Formula & Space group & System & Theory & Remark & Cell volume per atom [A^3/atom] & measured \\
\hline
RuCo$_2$NiSi$_2$ & P3m1, No. 156 & - & GAM & - & 11.0 & - \\
HfPt2Se4Te2 & Cm & -2% biaxial strain in the (001) plane & r2SCAN+D3(BJ) & - & 24.0 & - \\
Pt$_2$NiZn & Pmmm, No. 47 & spins alternating (100) planes & r2SCAN & - & 13.7 & - \\
ordered Sn$_{0.25}$Ge$_{0.25}$Si$_{0.5}$O$_2$ & Pm, No. 6 & - & MACE-MPA-0 (machine-learned potential) & - & 9.5 & - \\
HgZn$_2$S$_2$Se & R3m, No. 160 & - & HSE06 & - & 22.9 & - \\
LaYAl$_2$O$_6$ & R32, No. 155 & - & SevenNet-l3i5 (machine-learned potential) & - & 10.8 & - \\
ordered Ta$_{1.5}$Nb$_{1.5}$W & Imm2, No. 44 & at 12 GPa & r2SCAN & - & 16.6 & - \\
NiInGaTe4 & I-4 & - & MACE-MPA-0 (machine-learned potential) & - & 31.1 & - \\
Ag$_5$Au$_7$Sb$_4$O$_{16}$ & P2, No. 3 & - & PBEsol & - & 14.4 & - \\
SrEu$_2$Al$_6$Ge$_6$ & P$\bar{3}$1m, No. 162 & - & PBEsol & - & 21.8 & - \\
ordered Ge$_{0.9}$Sn$_{0.1}$ & I$\bar{4}$, No. 82 & - & PBEsol & - & 24.0 & - \\
Ag$_2$TiS$_3$ & Cc, No. 9 & - & PET-OMat-S (machine-learned potential) & - & 23.0 & - \\
InAlNSb & P3m1 & - & SevenNet-0 (machine-learned potential) & - & 19.9 & - \\
MnFe$_2$Al$_4$ & R$\bar{3}$m, No. 166 & - & PET-OMat-S (machine-learned potential) & - & 13.6 & - \\
In2Al2NAs3 & Pmm2 & -1% uniaxial strain along [001] & GFN1-xTB (tight binding) & doubtful: it relaxed to a cell whose proportions differ from the given one's by over 8% & 20.2 & - \\
TaNbPt & P4/nmm, No. 129 & - & r2SCAN & - & 17.2 & - \\
cubic SrNbSe₃ & Pm3̄m & - & PBEsol & - & 25.4 & - \\
ordered Hf$_{0.5}$Ti$_{0.5}$VGe & Cmcm, No. 63 & - & PBEsol & - & 15.4 & - \\
Ti$_3$TaC$_3$ & Cmcm, No. 63 & - & r2SCAN & - & 11.6 & - \\
RhSn$_2$ & Cmce, No. 64 & -1% biaxial strain in the (010) plane & PBEsol & - & 20.0 & unstrained RhSn2 (I4/mcm): volume = 19.25 Å³/atom (diffraction) \\
Rb2CdGeSe4 & I-4 & - & r2SCAN & - & 32.5 & - \\
GeSi$_8$C & R3m, No. 160 & -4.5% uniaxial strain along [11-20] & r2SCAN & - & 17.9 & - \\
LuFeZn$_4$ & F$\bar{4}$3m, No. 216 & - & rMS-RPBEl & - & 15.2 & - \\
Ti3Nb2V2N7 & R3m & at 20 GPa & PBEsol & - & 8.9 & - \\